First-principles data

In the lab, TiO2 (phase not stated) shows an electron affinity of 4.1 eV (from conduction band minimum versus vacuum). DFT (PBEsol) gives the bronze-phase titanium dioxide(001) surface (18.8 Å thick film) an electron affinity of 4.44 eV. RPBE+D3 predicts that Ga3Al3AsSb5 (space group No. 1) has a calculated gap between filled and empty levels of 0.053 eV. HSE06 hybrid DFT gives the (10-10) surface of Cu2InAlO4 (space group P-3m1) (13.3 Å film) a calculated band gap of 1.65 eV. DFT (PBEsol) gives Na2MnTa3O8 (space group R3m) a volume of 12.4 Å³/atom. Measurements on MnSi (P213) find a formation enthalpy of -0.30375 eV/atom. PW91 predicts that B20 manganese monosilicide (remark: doubtful: it includes the strain energy of another functional's geometry) has a formation energy of -0.42 eV/atom. DFT (PBE) predicts that a neutral missing Ni atom (v(Ni)) in dinickel silicide (space group No. 225) (supercell size: 24 atoms) (remark: doubtful) has a density of states within about 0.4 eV of the Fermi level of 0.552 states/eV per atom. PET-OMat-S (machine-learned potential) predicts that ThFeB4 (space group No. 65) has a volume of 10.4 Å³/atom. MS2 predicts that In substituting for Si (site 4 of 4) in MoSi2C3 (space group P3m1) (25% In) has a density of states within about 0.4 eV of the Fermi level of 0.349 states/eV per atom. DFT (PBE) predicts that ordered Sn0.5Ge0.25Si0.25 (space group No. 160) (remark: without LO-TO splitting) has a highest zone-center phonon frequency of 352 cm-1. rev-vdW-DF2 predicts that a neutral S-on-Se antisite in W2S3Se (space group P3m1) (24-atom cell, from the pure elements) has a formation energy of -0.70 eV. PET-OMat-S (machine-learned potential) predicts that the PdNi5(100) surface (space group No. 12) (6.2 Å thick film) has a surface energy of 2.12 J/m2. HSE06 hybrid DFT predicts that the AgCrTe2(11-20) surface (space group No. 164) (6.3 Å thick film) has a net magnetic moment of 0.75 μB/atom. PBE0@PBE gives a two-dimensional crystal of 1T-hafnium disulfide (space group No. 164) (4-layer stack) a calculated smallest direct gap of 3.631 eV. r2SCAN meta-GGA predicts that In-site Ge (Ge(In)) in In2AlSb3 (space group No. 119) (25% Ge-doped) has a lattice constant a of 4.521 Å, a lattice constant c of 19.24 Å, a mean distance from the doped site to its 4 nearest neighbours of 2.749 Å and a change in volume per atom of -1.286 %. DFT (PBE) gives HfZr2CN2 (space group No. 164) (remark: doubtful: it includes the strain energy of another functional's geometry) a formation energy of -1.61 eV/atom. RPBE predicts that the ordered Ge0.5Si0.5O2(100) surface (space group No. 5) (4.2 Å thick film) has a calculated band gap of 4.19 eV. DFT (PBE) gives MgCdZnO3 (space group No. 156) a shear modulus (Hill average) of 32.81 GPa, a Young's modulus (Hill average) of 89.38 GPa, an elastic constant C11 of 158.9 GPa, an elastic constant C12 of 78.70 GPa and an elastic constant C13 of 73.74 GPa. PET-OMat-S (machine-learned potential) gives Sn-site In (In(Sn)) in TiSn2Se6 (space group No. 164) (on 1 of 8 sublattice sites) (remark: doubtful: it includes the strain energy of another functional's geometry) a substitution energy of 0.39 eV. SevenNet-0 (machine-learned potential) gives Sr6GaN5 (space group No. 193) a formation energy of -0.64 eV/atom. HSEsol gives a neutral native Hg interstitial (Hg(i)) in Hg2ZnS3 (space group No. 156) (supercell size: 24 atoms) a calculated widest gap near the Fermi level of 0.630 eV and a calculated gap between filled and empty levels of 0.630 eV. WC gives the In3AuSn(010) surface (space group No. 8) (3.5 Å thick film) a density of states within about 0.2 eV of the Fermi level of 0.696 states/eV per atom. DFT (PBE) predicts that ordered Sn0.5Ge0.5Sb2Te4 (space group No. 2) has a density of states within about 0.4 eV of the Fermi level of 0.446 states/eV per atom. DFT (PBEsol) predicts that a neutral native Cu interstitial (Cu(i)) in chalcopyrite copper gallium diselenide (pure-element reservoirs, 32-atom supercell) (remark: doubtful: it includes the strain energy of another functional's geometry) has a formation energy of 2.11 eV. Measurements on CuInSe2 (I-42d) find an ionisation energy of 5.65 eV (single crystal, (011) face, photoelectron spectroscopy). DFT (PBE) predicts that the copper indium diselenide(11-20) surface (space group No. 160) (8.2 Å thick film) has an ionization energy of 4.84 eV. DFT (PBE) predicts that a neutral missing In atom (v(In)) in InAl5 (space group No. 12) (supercell size: 36 atoms) has a mean outward shift of the defect site's first shell of neighbours of -0.143 Å and a largest shift of a host atom of 0.176 Å. rev-vdW-DF2 gives a two-dimensional crystal of orthorhombic germanium monosulfide (space group No. 62) (1 ML) a mean distance to the nearest neighbour of 2.413 Å, a height between the outermost atoms of 2.584 Å, a lattice constant a of 3.640 Å and a lattice constant b of 4.398 Å. HSE06@PBE predicts that a two-dimensional crystal of Bi2InSbTe6 has a calculated widest gap near the Fermi level of 0.644 eV and a calculated gap between filled and empty levels of 0.644 eV. DFT (PBE) gives the (110) surface of MnCuInAl (space group P4mm) (4.2 Å film) a net magnetic moment of 0.86 μB/atom. PBE+D3(BJ) gives a neutral missing W atom (v(W)) in ordered W0.5Mo0.5Se2 (space group No. 187) (supercell size: 24 atoms) (remark: doubtful: the moment doesn't fit the electron count, so bands are partly filled on this k-mesh) a calculated gap between filled and empty levels of 0.000 eV. As measured, PtSi (Pnma) has a = 5.93 Å (oP8, on the paper's own axes). r2SCAN meta-GGA gives orthorhombic platinum silicide (space group No. 62) a lattice constant a of 5.621 Å, a lattice constant b of 3.614 Å and a lattice constant c of 5.946 Å. HSEsol gives the ordered In0.5Ga0.5As0.5Sb0.5(100) surface (space group No. 25) (10.9 Å thick film) an electron affinity of 3.97 eV. DFT-LDA gives Sb substituting for Mo (site 1 of 4) in MoSSe (space group P3m1) (1 in 12) (remark: doubtful) a net spin moment of the cell of 0.170 μB and a largest spin moment on one atom of 0.048 μB.